We ran DFT (r2SCAN) on YRhO3 [No. 63] and found that its incompressibility is 216 GPa. When YNi2In [P63/mmc] is calculated with DFT (r2SCAN), the incompressibility is 96 GPa. We ran DFT (r2SCAN) on Zr6ON [No. 155] and found that its incompressibility is 139 GPa. We ran DFT (r2SCAN) on TiTaGeC [No. 186] and found that its incompressibility is 192 GPa. When LaVON [No. 129] is calculated with DFT (r2SCAN), the incompressibility is 131 GPa. When KSn2Se4 [Cm] is calculated with r²SCAN+rVV10, the incompressibility is 20 GPa. When zinc-blende mercury sulfide is calculated with r²SCAN+rVV10, the incompressibility is 62 GPa. When HgS (cinnabar, P3121) is measured, the bulk modulus is 19.4 GPa (powder, compressibility data). When CuRhSe2 [No. 166] is calculated with DFT (r2SCAN), the incompressibility is 90 GPa. We ran DFT (r2SCAN) on RbLiS [No. 129] and found that its incompressibility is 27 GPa. When C19H16N2OS [No. 1] is calculated with r²SCAN+rVV10, the incompressibility is 12 GPa. We ran DFT (r2SCAN) on CaSc2Zn9 [R-3m] and found that its incompressibility is 82 GPa. When NbFeAs [F-43m] is calculated with DFT (r2SCAN), the incompressibility is 202 GPa. When K2MnNb6Cl18 [No. 148] is calculated with r²SCAN+U, the incompressibility is 29 GPa. We ran r²SCAN+U on MgGaTiO4 [No. 91] and found that its incompressibility is 187 GPa. When Ta2V3P2 [No. 12] is calculated with DFT (r2SCAN), the incompressibility is 228 GPa. We ran DFT (r2SCAN) on Ba4SnBi [No. 141] and found that its incompressibility is 22 GPa.